Calculated properties

- Hg in P63/mmc, Cd substituting for Hg (site 1 of 2), 25% Cd: DFT-HSE06 computed HOMO-LUMO energy gap ΔE_HL 0.000 eV
- Sr2CaRuO6 in Fm-3m: OFR2 (remark: not the ground state) density of states within about 0.4 eV of the Fermi energy 0.341 states/eV per atom, spin polarisation of the electronic states near the Fermi level 74.34 %, maximum site-projected spin moment 1.293 μ_B
- orthorhombic europium(II) hydride (EuH2) in Pnma, (0 0 1) surface plane, film 6.9 angstroms in thickness: DFT-r2SCAN computed band gap 0.28 eV [lab value: bulk EuH2 (Pnma): band gap = 1.85 eV (optical absorption)]
- orthorhombic iron tetrachloride (FeCl4) in Cmmm, neutral chlorine vacancy defect (2-fold site), Fe-rich case, periodic cell with 40 atoms: rVV10 E_form 0.03 eV
- monoclinic TaNbO5 in P2/m: GW (G0W0 from r2SCAN) computed widest band gap in the vicinity of the Fermi level 3.006 eV, computed HOMO-LUMO energy gap ΔE_HL 3.006 eV
- (0 1 0)-oriented orthorhombic V4Pd surface in Fmmm, film 6.4 angstroms in thickness: vdW-DF density of states within about 0.2 eV of the Fermi energy 1.138 states/eV per atom
- (10-10)-oriented rhombohedral Mg4Rh2PtAu surface in R-3m, film 5.1 angstroms in thickness: DFT-r2SCAN vacuum work function 3.95 eV
- (10-10)-oriented rhombohedral SrNiCu2Ga4 surface in R-3m, film 3.6 angstroms in thickness: DFT-HSE06 density of states within about 0.2 eV of the Fermi energy 0.301 states/eV per atom
- rhombohedral zinc silicon nitride (ZnSiN2) in R3m, neutral silicon antisite on the zinc site, 28-atom cell, chemical potentials of the pure elements: rVV10 E_form -0.55 eV
- orthorhombic cobalt monosilicide (CoSi) in Pnma, (1 0 0) surface plane, film 10.6 angstroms in thickness: DFT-PBEsol vacuum work function 4.91 eV [lab value: CoSi (P213): work function = 4.87 eV (polycrystal)]
- orthorhombic Ta6Cr5Mn in Immm: SevenNet-0 (machine-learned potential) lowest zone-center optical phonon frequency (negative if imaginary) 77.47 cm-1
- HfVSe4 in P21/m, sheet, 2 layers: r2SCAN+D3(BJ) vacuum work function 5.78 eV
- (1 0 0)-oriented monoclinic InGa5N6 surface in C2, film 4.9 angstroms in thickness: DFT-HSE06 ionization energy 6.27 eV
- tetragonal CsMgBi in P4/nmm: DFT-PBEsol lattice parameter along the a axis 4.998 Å, c 8.976 Å, theoretical density 5.423 g/cc, ⟨d_NN⟩ 3.278 Å, min. internuclear distance 3.003 Å
- Mg4Pt2GaGe, slab cut parallel to the (11-20) plane, around 11 Å in thickness, indices relative to the ordered structure's axes, outermost Mg exchanged for Ag: DFT-HSE06 computed band gap 0.00 eV
- Zr2PdSb3 in P-4m2, neutral Sb vacancy (5-fold site), 24-atom cell, from the pure elements: DFT-r2SCAN E_form 2.43 eV